Simulation summary

Calculations on SnGe [P3m1] with DFT-LDA yield a theoretical band gap of 0.0 eV.
With HSE06 hybrid DFT, we obtain for BaPbCdO2Br2 [Cm] a theoretical band gap of 3.8 eV.
Calculations on ZrVCSi [P-3m1] with rVV10 yield a theoretical band gap of 0.0 eV.
Calculations on BaLaPd2P2 [P-3m1] (at 1.5 GPa) with HSEsol+SOC yield a theoretical band gap of 0.0 eV.
With GW (G0W0@HSE06), we obtain for Ge3Si [R3m] (ε_biax = +2% in the (0001) plane) a theoretical band gap of 0.8 eV.
With DFT-LDA, we obtain for wurtzite AlN [P63mc] (ε_biax = -1.6% in the (11-20) plane) a theoretical band gap of 4.6 eV. When unstrained AlN (2H, P63mc) is measured, the band gap is 6.2 eV (300 K).
Calculations on TaNbWSi6 [Fmm2] with HSE12s yield a theoretical band gap of 0.0 eV.
With optB88-vdW, we obtain for SrCaMgAsP [Cmc21] a theoretical band gap of 1.0 eV.
Calculations on Mg3STe2 [P-3m1] with mTASK yield a theoretical band gap of 2.5 eV.
Calculations on Cd2Be2S3Se [Amm2] with DFT (PBEsol) yield a theoretical band gap of 1.5 eV.
Calculations on InGaAl2N4 [P-42m] with GW (G0W0@PBEsol) yield a theoretical band gap of 3.1 eV.
Calculations on Ba2YO4 [I4/mmm] with AM05 yield a theoretical band gap of 0.0 eV.
With r2SCAN meta-GGA, we obtain for PdAuAgIn2 [P3m1] (cell parameters taken from NiAuAgIn2) a theoretical band gap of 0.0 eV.
Calculations on MgZr2Rh [P4mm] (pressure: 1.5 GPa) with HSE06 hybrid DFT yield a theoretical band gap of 0.0 eV.
Calculations on K3YNb2O8 [P-3m1] with HSE06 hybrid DFT yield a theoretical band gap of 6.0 eV.
With HSE06 hybrid DFT, we obtain for Lu3MoO6 [R-3] a theoretical band gap of 2.9 eV.
With DFT-LDA, we obtain for HgP2 [Pna21] (-1.5% uniaxial strain along [001]) a theoretical band gap of 1.0 eV.
With DD-r2SCANH, we obtain for wurtzite ZnS [P63mc] (at 4 GPa) a theoretical band gap of 4.1 eV. When ZnS (2H, P63mc) at ambient pressure is measured, the band gap is 3.91 eV (2 K, gap at Gamma).
Calculations on NaO3 [P21] (-1% uniaxial strain along [001]) with DFT-LDA yield a theoretical band gap of 0.0 eV.
With HSE06 hybrid DFT, we obtain for Sc5Ga3N8 [Immm] a theoretical band gap of 1.8 eV.
Calculations on Ag [Fm-3m] (+2% uniaxial strain along [110]) with SCC-DFTB (tight binding) yield a theoretical band gap of 0.0 eV. Experimentally, unstrained Ag (Fm-3m) has a band gap of 0 eV (a metal, no gap).
Calculations on Pt5AgP [P4/mmm] with DFT-LDA yield a theoretical band gap of 0.0 eV.
With WC, we obtain for IrLiIn2 [Fm-3m] (cell parameters taken from IrRhIn2) a theoretical band gap of 0.0 eV.
With r2SCAN meta-GGA, we obtain for HgZn4Te5 [I-4m2] (at 8 GPa) a theoretical band gap of 1.7 eV.
With AM05, we obtain for Pb6CdSe7 [I4/mmm] (-1% biaxial strain in the (110) plane) a theoretical band gap of 0.5 eV.
With HSE06 hybrid DFT, we obtain for Cu4Zn2Si2Se5S3 [P1] a theoretical band gap of 2.1 eV.
Calculations on HfNbVN3 [Cm] with r2SCAN+SOC yield a theoretical band gap of 0.0 eV.
Calculations on Al5P4Sb [I-4m2] with evGW0@r2SCAN yield a theoretical band gap of 1.6 eV.
With LAK, we obtain for PtNi2Ga [P4/mmm] a theoretical band gap of 0.0 eV.
With HISS, we obtain for Zr2NiAl [Pmm2] a theoretical band gap of 0.0 eV.
Calculations on cubic Mg2Si with r2SCAN+rVV10 yield a theoretical band gap of 0.4 eV. Experimentally, it has a band gap of 0.77 eV (antifluorite, 0 K, indirect).
With N12-SX, we obtain for PbHfO3 [R3m] (-2.25% biaxial strain in the (0001) plane, other dimensions held) a theoretical band gap of 4.2 eV. In experiments on unstrained PbHfO3 (perovskite, Pbam), the band gap is 3.4 eV (optical measurement).